Computed values

DD-RSH-CAM with spin-orbit coupling predicts that Cs2Zn3S4 (space group Ibam) has a calculated band-gap energy of 4.91 eV.
r²SCAN gives RhIrB2 (space group P-6m2) a calculated band-gap energy of 0.00 eV.
HSE gives Co4GeP3 (space group P2_1/m) a calculated band-gap energy of 0.00 eV.
r²SCANh gives Al5Cr2V5O18 (space group P-1) a calculated band-gap energy of 1.85 eV.
r²SCANh predicts that Ag24OS7Br8 (space group P-1) has a calculated band-gap energy of 1.09 eV.
HSEsol predicts that Ti(CO3)2 (space group P-3) has a calculated band-gap energy of 3.96 eV.
r²SCAN+rVV10 predicts that Ba3SnSi3Se (space group Cc) has a calculated band-gap energy of 0.75 eV.
r²SCAN+rVV10 gives PbBi30TcSe40S8 (space group P1) a calculated band-gap energy of 0.49 eV.
r²SCAN+U predicts that YMo3O11 (space group P2_1) has a calculated band-gap energy of 1.26 eV.
HSE gives ZrGe8Si3Se24 (space group C2) a calculated band-gap energy of 2.01 eV.
HSE gives ordered Ga1.5Al0.5O3 (space group P2/c) a calculated band-gap energy of 4.61 eV. In experiments on Ga1.5Al0.5O3 (alloy, monoclinic beta, C2/m), the band gap is 5.15 eV (film, XPS energy loss onset).
HSE gives Zr23Sn8RuO64 (space group P-42m) a calculated band-gap energy of 3.45 eV.